DFT results

r2SCAN + SOC gives holes in Ag1 B1 Hg2 Se4 (space group I-4) (remark: The undoped crystal's own electrons and holes change the coefficient by 10 μV/K or more up to 10¹⁸ per cm³ at 300 K, up to 10¹⁹ at 600 K and up to 10²⁰ at 900 K, and the second set's often at heavier doping and lower temperature too. Those values, of which some even have their sign reversed, hang on the gap, and on giving electrons and holes the same relaxation time. r2SCAN usually makes a gap too narrow. HSE06 gives these bands a gap of 0.59 eV) a maximum power factor per unit relaxation time (PF/τ) at 300 K of 20 ×10¹⁰ W/(m K² s), a maximum power factor per unit relaxation time (PF/τ) at 600 K of 50 ×10¹⁰ W/(m K² s) and a maximum power factor per unit relaxation time (PF/τ) at 900 K of 67 ×10¹⁰ W/(m K² s).

r²SCAN gives half-Heusler LiZnP (evaluated at temperature T = 300 K) a median free path of the heat carriers of 130 nm, a median vg of heat-carrying phonons of 3.6 km/s and a τ_median of heat-conducting phonons of 36 ps.

r2SCAN+rVV10 predicts that As2 B1 Rb3 (space group C2/c) has a vibrational Helmholtz free energy at 50 K of 29 meV/atom, a vibrational Helmholtz free energy at 100 K of 20 meV/atom, a vibrational Helmholtz free energy at 200 K of -11 meV/atom, a vibrational Helmholtz free energy at 298 K of -52 meV/atom, a vibrational Helmholtz free energy at 600 K of -220 meV/atom and a vibrational Helmholtz free energy at 1000 K of -502 meV/atom.

r2SCAN+rVV10 predicts that La1 Na1 Se2 (space group R-3m) (evaluated at temperature T = 300 K) has a frequency below which phonons contribute 50% of κL of 63 1/cm and a frequency below which phonons contribute 90% of κL of 124 1/cm.

r²SCAN gives Ba2 F1 In1 O3 (space group P4/nmm) (remark: without LO-TO splitting) a highest Γ-point phonon frequency of 583 1/cm.

HSE06 gives Mg3 S2 Se1 (space group Immm) a high-frequency dielectric constant ε∞ of 5.26, a refr. index of 2.29, an optical birefringence of 0.005, a below-bandgap Fresnel reflectance of 0.154 and a clamped-ion polarisability of 15.6 Å³ per formula unit.

r²SCAN predicts that HP2-SiS₂ (remark: without LO-TO splitting) has a highest Γ-point phonon frequency of 615 1/cm. As measured, SiS2 (bulk chain structure of edge-sharing tetrahedra, Ibam) has a highest zone-centre phonon of 630 cm⁻¹ (Raman).

HSE06 + SOC gives holes in AlSiO3 (space group P-31m) a Seebeck coefficient α for a doping density of 1e+18/cm³ at 900 K of 687 μV/K, a Seebeck coefficient α for a doping density of 1e+19/cm³ at 900 K of 489 μV/K, a Seebeck coefficient α for a doping density of 1e+20/cm³ at 900 K of 298 μV/K and a Seebeck coefficient α for a doping density of 1e+21/cm³ at 900 K of 145 μV/K.

r²SCAN gives Ca1 In1 (space group I4/mmm) an rms thermal displacement of Ca atoms parallel to c at 298 K of 0.123 angstrom, a Ca RMS displacement ⊥ c at 298 K of 0.112 angstrom, an rms thermal displacement of In atoms parallel to c at 298 K of 0.124 angstrom and an In RMS displacement ⊥ c at 298 K of 0.114 angstrom.

r2SCAN+rVV10 gives Ba3 Cl10 Pb2 (space group R-3m) an average on-site harmonic force constant for barium of 74 N/m, an average on-site harmonic force constant for lead of 44 N/m and an average on-site harmonic force constant for chlorine of 46 N/m.

HSE06 gives MgTiIrAl (space group F-43m) a high-frequency dielectric constant ε∞ of 17.3, a refr. index of 4.16, an optical birefringence of 0.000, a below-bandgap Fresnel reflectance of 0.375 and a clamped-ion polarisability of 12.1 Å³ per formula unit.

HSE06 + SOC gives electrons in La3YSc4O12 (space group Pm) a Seebeck coefficient α for a doping density of 1e+18/cm³ at 600 K of -665 μV/K, a Seebeck coefficient α for a doping density of 1e+19/cm³ at 600 K of -467 μV/K, a Seebeck coefficient α for a doping density of 1e+20/cm³ at 600 K of -273 μV/K and a Seebeck coefficient α for a doping density of 1e+21/cm³ at 600 K of -112 μV/K.

r²SCAN gives O6 Pb1 Sr2 Zr1 (space group P2₁/c) (evaluated at temperature T = 300 K) a lattice thermal conductivity along the a axis of 3.9 W/(m K), a κL along b of 3.7 W/(m K) and a lattice thermal conductivity along the c axis of 4.0 W/(m K).

r²SCAN predicts that C3 N6 Sm2 (space group C2/m) has an rms displacement u_rms of N along [100] at T = 298 K of 0.104 angstrom, a square root of the b-axis mean-square displacement of N at 298 K of 0.113 angstrom and an rms thermal displacement of N atoms parallel to c at 298 K of 0.073 angstrom.

r²SCAN gives phenakite-type Li₂BeF₄ a band center of the strongest IR absorption of 780 1/cm, an IIR of the strongest band of 721 km/mol, a total infrared intensity of 2426 km/mol and an ωLO,max of 920 1/cm.

r2SCAN + SOC gives electrons in hexagonal Rb₃Sb (remark: The undoped crystal's own electrons and holes change the coefficient by 10 μV/K or more up to 10¹⁸ per cm³ at 600 K and up to 10¹⁹ at 900 K, and the second set's often at heavier doping and lower temperature too. Those values hang on the gap, and on giving electrons and holes the same relaxation time. r2SCAN usually makes a gap too narrow. HSE06 gives these bands a gap of 0.59 eV) a maximum power factor per unit relaxation time (PF/τ) at 300 K of 1.6 ×10¹⁰ W/(m K² s), a maximum power factor per unit relaxation time (PF/τ) at 600 K of 4.4 ×10¹⁰ W/(m K² s) and a maximum power factor per unit relaxation time (PF/τ) at 900 K of 8.2 ×10¹⁰ W/(m K² s).